Calculated properties

Compound, Symmetry, Theory, Result, experiment
tetragonal Ti₄NbCo₅, P4/mmm, SevenNet-0 (machine-learned potential), elastic constant C44 21.92 GPa; Poisson's ratio (Hill average) 0.447, -
CuAu-ordered CuInS₂, P-4m2, GGA-PBEsol, elastic constant C44 35.73 GPa; Poisson's ratio (Hill average) 0.345; longitudinal speed of sound in a polycrystal 4.805 km/s; transverse speed of sound in a polycrystal 2.338 km/s; elastic Debye temperature 284.6 K, "CuInS2 (I-42d): Debye temperature = 273 K (calorimetric, low-temperature heat capacity)"
Zn4SSeTe2, I-42m, PET-OMAD-S (machine-learned potential), elastic constant C44 33.93 GPa; highest zone-centre vibration of the computed cell 277.1 cm⁻¹; Poisson's ratio (Hill average) 0.296; longitudinal speed of sound in a polycrystal 4.147 km/s; transverse speed of sound in a polycrystal 2.231 km/s; elastic Debye temperature 256.2 K, -
In4P2AsSb, I-4, PET-OMAD-S (machine-learned potential), elastic constant C44 35.72 GPa; Poisson's ratio (Hill average) 0.290; Vickers hardness (empirical estimate) 3.933 GPa; longitudinal speed of sound in a polycrystal 4.081 km/s; transverse speed of sound in a polycrystal 2.218 km/s; elastic Debye temperature 242.2 K, -
RuRh, P-6m2, PET-OMAD-S (machine-learned potential), elastic constant C44 140.6 GPa; Poisson's ratio (Hill average) 0.280; longitudinal speed of sound in a polycrystal 6.434 km/s; transverse speed of sound in a polycrystal 3.560 km/s; elastic Debye temperature 497.4 K, -
tetragonal PoAl₂S₄, I4/m, rVV10+SOC, elastic constant C44 16.89 GPa; Poisson's ratio (Hill average) 0.184; longitudinal speed of sound in a polycrystal 3.632 km/s; transverse speed of sound in a polycrystal 2.261 km/s; elastic Debye temperature 254.3 K, -
trigonal Ti₆N, P-31m, GFN1-xTB (tight binding), elastic constant C44 59.26 GPa; Poisson's ratio (Hill average) 0.335; longitudinal speed of sound in a polycrystal 7.480 km/s; transverse speed of sound in a polycrystal 3.726 km/s; elastic Debye temperature 498.3 K, -
trigonal InYAl₄, P-3m1, PET-OMat-S (machine-learned potential), elastic constant C44 5.50 GPa; Poisson's ratio (Hill average) 0.403, -